Simulation summary

In the lab, CaFCl (P4/nmm) shows a volume of 17.23 Å³/atom (diffraction). rorisite (CaFCl) (P4/nmm) was studied in DFT-r2SCAN, where its V/N equals 17.2 A^3/atom.
HfV2O6 (C222) (-1% biaxial strain in the (100) plane) was studied in SevenNet-l3i5 (machine-learned potential), where its V/N equals 21.1 A^3/atom.
Within DFT-HSE06, MoWSe2Te2 (P3m1) (-0.75% uniaxial strain parallel to [11-20]) is found to have a computed min. direct gap of 1.626 eV.
Within DFT (LDA), Cd2MgSSe2 (Imm2) (ε_biax = -3.6% in the (001) plane, all other strains zero) is found to have a strain energy of 26.86 meV per atom and a mean in-plane normal stress in the tension-positive convention of -5.016 GPa.
As measured, AlN (P63mc) has a formation enthalpy of -76.1 kcal/mol (298 K, dissociation pressure). AlN (Pa-3) was studied in revPBE+D3(BJ) (remark: doubtful: it includes the strain energy of another functional's geometry), where its heat of formation equals -1.11 eV atom⁻¹.
An isolated sheet of nickelous chloride was studied in DFT-PBE, where its largest local spin magnetic moment μ_spin equals 1.487 μ_B.
Within PBE+U, V2TlSrF11 (I4/m) is found to have a largest local spin magnetic moment μ_spin of 1.050 μ_B.
Within DFT (LDA), Hf2Pb3C3Sn2 (R3m) (at the lattice parameters of Ge2Pb3C3Sn2) is found to have an average nearest-neighbor distance of 2.356 Å and a Hf-site bond distance averaged over the first neighbor shell of 2.923 Å.
Within PET-OMat-S (machine-learned potential), In5Ga2P4As3 (R3m) (+3% biaxial strain in the (11-20) plane) is found to have a V/N of 27.3 A^3/atom.
Measurements on unstrained BaZrO3 (cubic perovskite, Pm-3m) find a smallest direct gap of 4.86 eV (UV-visible transmittance). cubic perovskite barium zirconium oxide (+2.4% isotropic strain within the (110) plane) was studied in GW (G0W0 from PBE), where its computed min. direct gap equals 4.444 eV.
K3MoCl6 (Fm-3m) was studied in HSE06@PBE, where its computed E_gap equals 3.30 eV.
Within B3LYP, SnSiO4 (C2221) (+1% isotropic strain within the (001) plane) is found to have a computed min. direct gap of 5.074 eV.
An isolated sheet of WMoS4 (+1.5% equibiaxial in-plane strain) was studied in GFN1-xTB (tight binding), where its strain energy equals 5.090 meV per atom and its mean in-plane 2D stress (positive = tensile) equals 1.740 N/m.
Measurements on H2NiO2 (beta, brucite type, P-3m1) find an ordered moment of 2 μB (powder, for Ni, neutron diffraction). H2NiO2 (P3m1) was studied in r2SCAN+rVV10 (remark: not the ground state), where its isotropic shear modulus μ (Hill approximation) equals 10.61 GPa, its Hill Young's modulus EH equals 30.10 GPa, its largest local spin magnetic moment μ_spin equals 1.657 μ_B, its ΔE relative to P-3m1 equals 257.2 meV per atom and its VRH Poisson's ratio equals 0.419.
InScYN3 (Cm) was studied in mBJ, where its electron band mass equals 0.47 m_0.
An isolated sheet of titanium(IV) selenide was studied in DFT-HSE06 (remark: doubtful: this k-mesh is coarse for a metal), where its vacuum work function equals 5.12 eV.